Simulation summary

At the PET-MAD-S 1.6 (machine-learned potential) level, Sn2SSe (P4/mmm) (at 2 GPa) shows an average volume per atom of 25.2 A^3/atom.

At the PET-OMat-S (machine-learned potential) level, tetragonal Al2GaInN4 (P-42m) shows an average volume per atom of 12.1 A^3/atom.

At the DFT (LDA) level, hexagonal ReWTe4 (P-6m2) (at 6 GPa) shows an average volume per atom of 21.4 A^3/atom.

According to GFN1-xTB (tight binding), monoclinic Ga2In3N5 (Cm) (ε_[010] = -0.75%, uniaxial) has an average volume per atom of 15.3 A^3/atom.

At the DFT-PBE level, MgScAlO4 (R3m) shows an average volume per atom of 11.0 A^3/atom.

At the optB88-vdW level, tetragonal InAuCs2Br6 (P4/mmm) shows an average volume per atom of 33.9 A^3/atom.

According to SevenNet-l3i5 (machine-learned potential), NaLiFe2F6 (Amm2) (remark: doubtful: it relaxed to a cell whose proportions differ from the given one's by over 8%) has an average volume per atom of 12.0 A^3/atom.

According to MEAM (force field), PdNi2 (P-3m1) (+1% uniaxial strain along [0001]) has an average volume per atom of 12.5 A^3/atom.

At the DFT-PBEsol level, VNbO4 (Cmmm) shows an average volume per atom of 10.8 A^3/atom.

According to DFT-r2SCAN, GeC5 (P3m1) has an average volume per atom of 7.7 A^3/atom.

When Re (P63/mmc) is measured, the volume is 14.71 Å³/atom (diffraction). At the PBE+rVV10L level, hcp Re (P63/mmc) shows an average volume per atom of 14.9 A^3/atom.

At the DFT-PBEsol level, TaNbC2 (P-6m2) (+2.25% biaxial strain in the (10-10) plane) shows an average volume per atom of 11.7 A^3/atom.

At the DFT-r2SCAN level, orthorhombic NbW2TiSi4 (Pmm2) (ε_[010] = +1%, uniaxial) shows an average volume per atom of 15.0 A^3/atom.

At the DFT-PBE level, orthorhombic Li3SbTe4 (Pmm2) shows an average volume per atom of 33.0 A^3/atom.

According to rigid-ion Morse (force field), GeSiO4 (C2) (+1.5% uniaxial strain along [001]) has an average volume per atom of 19.2 A^3/atom.

Experiment gives NiFe (P4/mmm) at ambient pressure a volume of 11.49 Å³/atom (diffraction). At the EAM (force field) level, NiFe (Pm-3m) (at 5 GPa) shows an average volume per atom of 11.1 A^3/atom.

Measurements on unstrained W2B (I4/mcm) find a volume of 12.26 Å³/atom (diffraction). At the PET-OMat-S (machine-learned potential) level, tetragonal W2B (I4/mcm) ((001) plane strained biaxially by -2%) shows an average volume per atom of 12.2 A^3/atom.

At the rev-vdW-DF2 level, Mo2S3Se (Pmm2) shows an average volume per atom of 18.9 A^3/atom.

At the DFT-PBE level, C14 Laves phase NbFe2 (P63/mmc) (+1% biaxial strain in the (0001) plane) shows an average volume per atom of 13.2 A^3/atom.

According to SevenNet-l3i5 (machine-learned potential), trigonal SnHfBa2Se6 (P-3m1) has an average volume per atom of 29.9 A^3/atom.

According to PET-OMAD-S (machine-learned potential), monoclinic Mo2NbW (P2/m) has an average volume per atom of 15.9 A^3/atom.

At the DFT-PBEsol level, CuCd4As3 (P-6m2) (at 1 GPa) shows an average volume per atom of 20.8 A^3/atom.

Measurements on Sb2Te3 (R-3m) at ambient pressure find a volume of 31.24 Å³/atom (diffraction). At the CHGNet 0.3.0+D3(BJ) (machine-learned potential) level, Sb2Te3 (R-3m) (at 6 GPa) (remark: doubtful: it relaxed to a cell whose proportions differ from the given one's by over 8%) shows an average volume per atom of 28.4 A^3/atom.

According to DFT-PBEsol, TaW2Mo (P2/m) (-2% uniaxial strain along [010]) has an average volume per atom of 15.9 A^3/atom.

At the DFT-PBE level, Ag2Cu7Sn2Sb (P3m1) shows an average volume per atom of 15.9 A^3/atom.

As measured, Sb (P63/mmc) has a volume of 25.11 Å³/atom (diffraction). At the r²SCAN+D4 level, hexagonal Sb (P63/mmc) shows an average volume per atom of 29.3 A^3/atom.

According to MACE-MPA-0 (machine-learned potential), tetragonal ZnCdMg2O4 (P4/mmm) ((110) plane strained biaxially by -1%) has an average volume per atom of 10.9 A^3/atom.

At the DFT (LDA) level, orthorhombic Cd3PAs (Cmme) shows an average volume per atom of 23.6 A^3/atom.

According to DFT-PBEsol, rhombohedral Ni3PtCo3 (R3m) has an average volume per atom of 11.3 A^3/atom.

In the lab, KLaTiO4 (P4/nmm) at ambient pressure shows a volume of 14.20 Å³/atom (298 K, diffraction). According to DFT (LDA), KLaTiO4 (P4/nmm) (at 7.5 GPa) has an average volume per atom of 12.8 A^3/atom.

At the DFT-PBEsol level, orthorhombic NiPtFeMn (Cmmm) shows an average volume per atom of 12.4 A^3/atom.

At the PET-OMat-S (machine-learned potential) level, monoclinic Sn2Sb2Se5 (Cm) shows an average volume per atom of 29.3 A^3/atom.